Computed values

Formula; Symmetry; Functional; Volume [Å³ per atom]; observed
rock-salt CsF; Fm-3m; DFT (r2SCAN); 27.2; volume = 27.11 Å³/atom (diffraction)
luzonite-type Ga3InP4; -; PET-OMat-S (machine-learned potential); 22.2; -
rhombohedral Sb; -; PET-OMat-S (machine-learned potential); 32.0; volume = 29.99 Å³/atom (78 K, diffraction)
Mg3TeO6; R-3, No. 148; DFT-PBEsol; 11.1; -
K4P3; Cmcm, No. 63; PET-MAD-S 1.6 (machine-learned potential); 29.8; volume = 29.86 Å³/atom (diffraction)
ZrSn3O8; Fmm2; SevenNet-l3i5 (machine-learned potential); 31.2; -
BeBr2; Ibam, No. 72; r2SCAN+D3(BJ); 26.4; volume = 26.77 Å³/atom (diffraction)
Zr2O2TeS; P21; DFT (r2SCAN); 17.2; -